DFT results

SnHfSi2O8 (space group C2/m) by HSE06+BSE -> real part of the complex refractive index at 589 nm with excitonic effects 1.984
K₂RhO₂F (space group P-3m1) by PBEsol -> VRH shear modulus G 55.30 GPa, VRH-averaged elastic modulus E 139.1 GPa, C11 194.5 GPa, C12 52.77 GPa, C13 54.94 GPa
AcBr₂I (space group Cmcm), +3% uniaxial strain along [010], other dimensions held by r²SCAN -> mean nearest-neighbour distance 3.254 Å, shortest bond length from Br to its first coordination sphere 3.202 Å, distance from bromine to the furthest atom in its first coordination sphere 4.037 Å
Fe2AlGa3O8 (space group R-3m) by MACE-MPA-0 (machine-learned potential) (remark: not the ground state) -> C44 49.01 GPa, VRH Poisson's ratio 0.353, aggregate compressional wave velocity VP 6.815 km/s, S-wave velocity of the polycrystalline material 3.249 km/s, Debye temperature from elastic constants 491.3 K
Hf₂MoFe (space group Fm-3m) by RPA@PBEsol (remark: doubtful: it includes the strain energy of another functional's geometry) -> E_form -0.08 eV per atom
AgAlSnS₄ (space group I-4) by r2SCAN+SOC -> mean atomic volume 24.2 A^3/atom
Bi₄Se₄I₃Cl (space group Cm) by PBEsol+D3(BJ) -> calculated Eg (direct) 1.333 eV
A15 V₃Al by r²SCAN (remark: doubtful) -> lowest q = 0 optical phonon frequency ν_opt (minus sign if imaginary) 61.61 1/cm
Cd₄SnS₅ (space group I4/mmm), at 1 GPa by r²SCAN (remark: without LO-TO splitting) -> highest phonon wavenumber at q = 0 (without LO–TO splitting) 273 1/cm
Sc₃CoAl₃Ge₂ (space group P-62m), +1.5% biaxial strain in the (10-10) plane by SevenNet-l3i5 (machine-learned potential) -> total energy per atom referenced to zero strain 3.770 meV/atom, ⟨σ∥⟩ (tension positive) 2.334 GPa
Cd3ZnTe4 (space group Amm2), -1.5% uniaxial strain along [100] by HSE06 (remark: without LO-TO splitting) -> highest phonon wavenumber at q = 0 (without LO–TO splitting) 160 1/cm
BaSrLaCa₃ (space group I4/mmm) by HSE06 -> mean atomic volume 48.4 A^3/atom
LaNiGe (space group I4₁md) by HSE06 -> E_form -0.78 eV per atom
Ti₂PdAl₃ (space group R-3m) by PET-OMat-S (machine-learned potential) -> lowest q = 0 optical phonon frequency ν_opt (minus sign if imaginary) 107.5 1/cm
Al₇P₂As₄Sb (space group R3m) by PBEsol -> mean atomic volume 23.0 A^3/atom
TiAuB (space group Cmcm) by PET-OMAD-S (machine-learned potential) -> bulk modulus K 190 GPa
RbAgTe (space group P4/nmm) by BEEF-vdW -> average electron effective mass 0.15 mₑ
Ta₂O₅ (tantalum pentoxide) (space group C2/m), -2% biaxial strain in the (100) plane by r²SCAN -> calculated band gap 3.72 eV [observed: unstrained Ta2O5 (phase not stated): band gap 3.9 eV]
LiNaAl₂S₄ (space group I-4) by HSE06 -> lattice constant a 5.926 Å, c-axis length 9.767 Å, density 2.054 g/cm3, mean nearest-neighbour distance 2.345 Å, mean Al–neighbor distance (4 nearest neighbors) 2.259 Å
Ga₃AlAs₂Sb₂ (space group Pmm2) by PET-OMat-S (machine-learned potential) -> mean atomic volume 26.8 A^3/atom
In3Ga3SSe5 (space group Cm), +1.5% biaxial strain in the (001) plane by SevenNet-0+D3(BJ) (machine-learned potential) -> lowest q = 0 optical phonon frequency ν_opt (minus sign if imaginary) 34.17 1/cm
Ca2Mg4Te3S3 (space group C2/m) by r²SCAN -> aggregate compressional wave velocity VP 4.766 km/s, S-wave velocity of the polycrystalline material 2.777 km/s, Debye temperature from elastic constants 316.2 K
Ba3Sr (space group Pm-3m) by LDA -> mean atomic volume 52.7 A^3/atom
Sc₄Sb₃As (space group Pm-3m) by PBEsol -> S-wave velocity of the polycrystalline material 2.704 km/s, Debye temperature from elastic constants 313.4 K
Al2SiO (space group I-42d) by AM05 -> density of states within about 0.2 eV of the Fermi energy 0.080 states/eV per atom
LaPt₂Zn₂ (space group P4/mmm) by MACE-MPA-0 (machine-learned potential) -> VRH shear modulus G 29.35 GPa, VRH-averaged elastic modulus E 79.94 GPa, C11 136.4 GPa, C12 46.51 GPa, C13 87.22 GPa, C33 199.3 GPa
ReRh₂ (space group Cmcm), at 5 GPa by r2SCAN+SOC -> density of states within about 0.2 eV of the Fermi energy 0.604 states/eV per atom
HfAuAl (space group P6₃/mmc), on the lattice of NbAuAl by r²SCAN -> mean nearest-neighbour distance 2.688 Å, average distance from the Hf site to its 14 nearest neighbors 2.951 Å
Ba₂HgP₂ (space group I4/mmm) by PET-OMat-S (machine-learned potential) -> mean atomic volume 36.2 A^3/atom
La2Ti2O7 (space group C2/m) by MACE-MPA-0+D3(BJ) (machine-learned potential) (remark: without LO-TO splitting) -> highest phonon wavenumber at q = 0 (without LO–TO splitting) 798 1/cm
Fr₂MgZnI₆ (space group P-3m1) by optB88-vdW -> directional harmonic mean hole mass ⟨1/mh*⟩⁻¹ 0.922 mₑ, FrMgI₃–FrZnI₃ mixing energy (P63/mmc endmembers as reference) -0.682 meV/atom
trigonal BaSi2 (space group P-3m1), -1.5% biaxial strain in the (0001) plane by r²SCAN -> mean atomic volume 25.0 A^3/atom [observed: unstrained BaSi2 (P-3m1): volume 25.20 Å³/atom (diffraction)]